Calculated properties

| compound | space group | system | measured | functional | remark | result |
|---|---|---|---|---|---|---|
| ordered NaIn0.5Al0.5S2 | I-4 | - | - | vdW-DF3-opt2 | - | directional harmonic mean hole mass ⟨1/mh*⟩⁻¹ 0.729 m₀ |
| Hg2ZnSeTe2 | P3m1 | - | - | TASK | - | median energy of optical transitions 3.549 eV |
| cesium silver gold telluride (Cs2AgAuTe2) | P-6m2 | - | - | PET-MAD-S 1.6 (machine-learned potential) | without LO-TO splitting | highest Γ-point phonon frequency 136 cm^-1 |
| MoAsP | Pca2_1 | - | - | r2SCAN meta-GGA | - | longest P–X distance (X = first-shell neighbor) 2.510 Å |
| silicon monotelluride | P6_3mc | - | - | DFT-LDA | - | volume per atom 29.1 A^3/atom |
| Sc3Ni2Cu intermetallic | P-3m1 | -2.4% (0001) biaxial strain | - | r2SCAN meta-GGA | - | ε⊥ (normal to the (0001) plane) 2.352 % |
| titanium cobalt silicide (Ti2Co3Si) | P6_3/mmc | - | - | GGA-PBEsol | - | DOS within ~0.4 eV of EF 1.069 states/eV per atom; VRH shear modulus G 98.48 GPa; Hill-averaged Young's modulus 257.4 GPa; elastic tensor component C11 414.7 GPa; elastic tensor component C12 114.4 GPa; elastic tensor component C13 134.9 GPa |
| barium strontium tin sulfide (Ba2Sr2SnS5) | P1 | P1 ordering, 56% unlike pairs | - | WC | - | calculated bandgap 1.61 eV |
| TaMoCo4Al2 intermetallic | P4/mmm | +0.75% (001) biaxial strain | - | EAM (force field) | - | elastic strain energy 0.116 meV atom⁻¹; avg. in-plane stress (+ = tension) 0.230 GPa |
| SrCaHf2O6 | P4/mmm | on the lattice of SrPbHf2O6 | - | r2SCAN meta-GGA | - | CBM effective mass 0.50 m₀ |
| Ni3Sn4 intermetallic | C2/m | ε_[100] = -2.4%, uniaxial | Ni3Sn4 (C2/m): a = 12.214, b = 4.06, c = 5.219 Å (diffraction, on the paper's own axes); unstrained Ni3Sn4 (C2/m): density 8.65 g/cm³ (298 K) | r2SCAN meta-GGA | - | a 11.89 Å; lattice constant b 4.091 Å; lattice parameter c 5.231 Å; crystallographic density Dx 8.804 g cm⁻³; average nearest-neighbor distance ⟨dNN⟩ 2.578 Å; shortest Sn nearest-neighbour distance 2.507 Å |
| copper gold gallium selenide (Cu2AuGaSe4) | I-42m | +1% (100) biaxial strain | - | r2SCAN meta-GGA | - | volume per atom 22.3 A^3/atom |
| Cd4SnS4Te | R3m | - | - | MACE-MPA-0 (machine-learned potential) | - | elastic tensor component C44 25.37 GPa; νH 0.342; isotropic aggregate VP 3.798 km/s; transverse sound velocity vt of the polycrystalline aggregate 1.860 km/s; Debye characteristic temperature from elastic data 218.6 K |
| Pb7SnS6Se2 | P2/m | -1.5% biaxial strain in the (100) plane | - | HSE06 hybrid DFT | - | volume per atom 26.5 A^3/atom |
| ordered Ta0.1Nb0.9 | P4/mmm | - | - | MACE-MPA-0 (machine-learned potential) | - | ΔHf 0.00 eV atom⁻¹ |
| Nb3Au5 intermetallic | P4/mmm | - | - | SevenNet-0 (machine-learned potential) | - | ΔHf -0.14 eV atom⁻¹ |